Computed values

[r²SCAN] KTl5S3 (Cm): mass density = 6.87 g/cm³, energy above the convex hull of competing phases = 2 meV atom⁻¹, cohesive energy per atom = 2.82 eV per atom
[r2SCAN+rVV10] MgSO3·5H2O (P1): formation energy from the elements = -1.31 eV per atom
[r2SCAN+rVV10] ITeZr (R-3m): largest site-resolved magnetic moment = 0.46 μ_B, μ_0M = 0.11 T, magnitude of the spin polarisation P at the Fermi energy = 68 %, ferromagnetic stabilization energy relative to the lowest competing magnetic order = 0.0 meV per magnetic atom
[r2SCAN+U] vacancy-ordered double perovskite cesium hexachlorotungstate(IV) (Fm-3m): formation energy from the elements = -1.71 eV per atom [lab value: formation enthalpy = -1446 kJ/mol (298 K, combustion calorimetry)]
[r²SCAN] Au3Th7 (P6_3mc): average volume per atom = 29.6 A^3/atom
[r²SCAN] Rb2YbF4 (Cmce): formation energy from the elements = -3.37 eV per atom
[GGA-PBE] mercury(II) fluoride (HgF2) (I4_1/amd): average volume per atom = 23.6 A^3/atom [lab value: HgF2 (Fm-3m): volume = 14.17 Å³/atom (diffraction)]
[r²SCAN] F2S9Zr5 (C2/m): mass density = 3.28 g/cm³, energy above the convex hull of competing phases = 89 meV atom⁻¹, cohesive energy per atom = 5.61 eV per atom
[r²SCAN] CoNiS4 (P2/m): net magnetic moment μ = 0.50 μB/atom
[r2SCAN+rVV10] Cs2Hg3Te4 (P4_2/mbc) (remark: the crystal is unstable): energy released on O2 uptake = 3.99 eV per molecule
[r²SCAN] K6O4 (C2/m): net magnetic moment μ = 0.00 μB/atom
[r2SCAN, under hydrostatic pressure] LiCaAgC4 (P1): bulk modulus K under hydrostatic loading = 27 GPa